Simulation summary

## KTe (space group Pbam), on the lattice of RbTe
r2SCAN results
remark: doubtful
static dielectric constant: 10.7

## Sc2ZnGeN4 (space group I-4)
r2SCAN results
static dielectric constant: 11.7

## Sc4GaN5 (space group Immm)
PBEsol results
remark: doubtful
static dielectric constant: 69.3

## RbO2Cl (space group Cmcm), +0.5% biaxial strain in the (001) plane
PBEsol results
static dielectric constant: 6.7

## Cs2Bi2O5 (space group P1), -1.5% uniaxial strain along [100]
r2SCAN results
remark: doubtful: this method may have relaxed the cell to another structure than the given one
static dielectric constant: 10.2

## Ba2LaSbO6 (space group Fm-3m)
r2SCAN results
static dielectric constant: 36.8
experiment: Ba2LaSbO6 (R-3): static permittivity 15.8 (polycrystal, resonant modes of a filled microwave cavity)

## Lu4S3O4 (space group Amm2)
r²SCAN+D3(BJ) results
static dielectric constant: 17.2

## Cs2HfCl4Br2 (space group I4/mmm)
PBEsol results
static dielectric constant: 7.2

## MgGaAlSeS2Te (space group P1), -1.6% biaxial strain in the (001) plane
r2SCAN results
static dielectric constant: 8.2

## NaCd2GaSe3S (space group Cm)
r2SCAN results
static dielectric constant: 8.9

## SrAg2Se2 (space group P-3m1)
r2SCAN results
remark: doubtful
static dielectric constant: 14.1

## YAlO3 (space group P21/m)
PBEsol results
static dielectric constant: 8.9
experiment: YAlO3 (phase not stated): static permittivity 16 (77 K, at 10 GHz)

## RhAsTe (space group P213)
PBEsol results
remark: doubtful
static dielectric constant: 31.7

## BaCaIn2Al2Te8 (space group P422)
r2SCAN results
static dielectric constant: 12.3

## CaZn2SeO6 (space group R3)
PBEsol results
static dielectric constant: 17.6

## Sr3Al2As4 (space group C2/c)
r2SCAN results
static dielectric constant: 15.5